{"formula": "As2Cd2CsK", "sg": "C2/m", "xc": "GGA-PBEsol", "volume [Å^3/atom]": 31.6}
{"formula": "AuIn2", "sg": "Fm-3m", "xc": "GGA-PBEsol", "volume [Å^3/atom]": 23.4, "observed": "volume = 22.91 Å³/atom (diffraction)"}
{"formula": "Ca4AgAs", "sg": "P2/m", "xc": "HSE06+D3(BJ)", "volume [Å^3/atom]": 32.5}
{"formula": "ordered W0.25Mo0.75S2", "sg": "P-6m2", "xc": "r2SCAN+D3(BJ)", "volume [Å^3/atom]": 17.9}